Simulation summary

Mg<sub>4</sub>SeTe<sub>3</sub> in I-42m, No. 121, -0.8% biaxial strain in the (001) plane / GW (G0W0@PBE) / computed E<sub>g</sub> (direct): 3.542 eV
N<sub>3</sub>Cl in Cmc2<sub>1</sub>, No. 36, at 2 GPa / GW (G0W0@PBE) / computed E<sub>g</sub> (direct): 5.321 eV
Ba<sub>2</sub>WO<sub>5</sub> in Pnma, No. 62, +3.6% uniaxial strain along [100] / HSE06 / computed E<sub>g</sub> (direct): 4.373 eV [observed: unstrained Ba2WO5 (Pnma): band gap 3.9 eV (powder, UV-vis diffuse reflectance)]
CdTiSeO<sub>6</sub> in P312, No. 149 / r2SCAN / computed E<sub>g</sub> (direct): 2.410 eV
α-Ge<sub>3</sub>N<sub>4</sub>, +3.6% biaxial strain in the (11-20) plane, other dimensions held / HSEsol / computed E<sub>g</sub> (direct): 3.080 eV
W2CrSe4Te2 in P3m1 / HSE12 (remark: not the ground state; doubtful) / computed E<sub>g</sub> (direct): 1.443 eV
Li<sub>3</sub>YAs<sub>2</sub> in P-3m1, No. 164 / r²SCAN+SOC / computed E<sub>g</sub> (direct): 1.431 eV
Ga2IBr in C2/m / HISS+SOC / computed E<sub>g</sub> (direct): 1.284 eV
Mg4TaNbN6 in Cm, at 2.5 GPa / DD-RSH-CAM / computed E<sub>g</sub> (direct): 3.403 eV
Y<sub>2</sub>ZrO<sub>5</sub> in Cmc2<sub>1</sub>, No. 36, on the lattice of Bi2ZrO5 / HSE06 / computed E<sub>g</sub> (direct): 4.794 eV
Rb<sub>2</sub>NbSeBr<sub>3</sub>F<sub>2</sub> in Fmm2, No. 42 / LDA / computed E<sub>g</sub> (direct): 1.612 eV
Mg<sub>2</sub>Zn<sub>3</sub>O<sub>5</sub> in I4/mmm, No. 139, +1% biaxial strain in the (001) plane / HSE06 / computed E<sub>g</sub> (direct): 4.411 eV [observed: Zn0.6Mg0.4O (alloy, wurtzite, P63mc): optical gap 4.35 eV (film, 298 K, approximate, excitonic absorption edge, barrier layers, optical transmittance)]
Tl<sub>2</sub>PdHgBr<sub>6</sub> in C2/m, No. 12, on the lattice of Tl2PdHgCl6 / HSE06 / computed E<sub>g</sub> (direct): 2.133 eV
AgTlS in Pnma, No. 62 / HSE06 / computed E<sub>g</sub> (direct): 1.088 eV
CuAu-ordered CuGaS<sub>2</sub> in P-4m2, No. 115 / PBEsol (remark: doubtful: two programs disagree under PBEsol) / computed E<sub>g</sub> (direct): 0.534 eV [observed: CuGaS2 (I-42d): band gap 2.5 eV (10 K, free-exciton photoluminescence)]
matlockite-type BaFCl in P4/nmm, No. 129, +3.6% shear strain between [001] and [110] / r2SCAN / computed E<sub>g</sub> (direct): 5.903 eV
stibnite-type Bi<sub>2</sub>S<sub>3</sub>, +2.4% shear strain between [010] and [100] / r²SCAN+D3(BJ) / computed E<sub>g</sub> (direct): 1.689 eV [observed: Bi2S3 (Pnma): smallest direct gap 1.7 eV (electrodeposited film)]
Ca<sub>2</sub>AsI in R-3m, No. 166, on the lattice of Ca2PI / HSEsol / computed E<sub>g</sub> (direct): 2.323 eV
Cu<sub>2</sub>GaAlSe<sub>4</sub> in I-4, No. 82, +5.4% shear strain between [110] and [001] / HSE06 / computed E<sub>g</sub> (direct): 1.689 eV / E<sub>strained</sub> − E<sub>unstrained</sub>: 8.402 meV per atom / shear stress: 2.256 GPa
Na<sub>2</sub>ThAs<sub>2</sub> in P-3m1, No. 164 / LC-ωPBE / computed E<sub>g</sub> (direct): 6.491 eV / isotropic shear modulus μ (Hill approximation): 33.51 GPa / E<sub>VRH</sub>: 82.70 GPa / elastic stiffness coefficient c<sub>11</sub>: 112.8 GPa / elastic stiffness coefficient c<sub>12</sub>: 33.55 GPa / elastic stiffness coefficient c<sub>13</sub>: 28.96 GPa
RaPdBr6 in R-3m / HSE06 / computed E<sub>g</sub> (direct): 1.219 eV
PH<sub>4</sub>Br in P4/nmm, No. 129, +1.5% shear strain between [100] and [001] / GLLB-SC / computed E<sub>g</sub> (direct): 7.272 eV
BeCdO2 in I-42d / HSE06 / computed E<sub>g</sub> (direct): 2.994 eV
Zn<sub>4</sub>HgSeTe<sub>4</sub> in I-4, No. 82 / HSE06 / computed E<sub>g</sub> (direct): 1.631 eV
CaSb<sub>2</sub>S<sub>3</sub>O in Cm, No. 8 / vdW-DF2 (remark: doubtful: it relaxed to a cell whose proportions differ from the given one's by over 8%) / computed E<sub>g</sub> (direct): 1.351 eV
Sc<sub>2</sub>O<sub>2</sub>S in P-3m1, No. 164 / PBEsol / computed E<sub>g</sub> (direct): 2.829 eV
Sn<sub>2</sub>Pb<sub>3</sub>Se<sub>2</sub>Te<sub>3</sub> in R3m, No. 160 / GW (G0W0@r²SCAN) / computed E<sub>g</sub> (direct): 0.571 eV
LuSc<sub>3</sub>N<sub>4</sub> in P-43m, No. 215 / HSE06 / computed E<sub>g</sub> (direct): 3.499 eV
CsNa<sub>2</sub>BiBr<sub>6</sub> in R3, No. 146, +2.4% biaxial strain in the (0001) plane, other dimensions held / r²SCANh / computed E<sub>g</sub> (direct): 4.595 eV
KBaAs in F-43m / SCAN / computed E<sub>g</sub> (direct): 1.548 eV
CaCu2SiS4 in I-42m, -0.8% uniaxial strain along [100] / HSE06 / computed E<sub>g</sub> (direct): 3.294 eV / E<sub>strained</sub> − E<sub>unstrained</sub>: 0.185 meV per atom / uniaxial tensile stress (negative in compression): -0.366 GPa
GaSbSe4 in P-42c, on the lattice of GaPSe4 / HSE06+D3 / computed E<sub>g</sub> (direct): 2.060 eV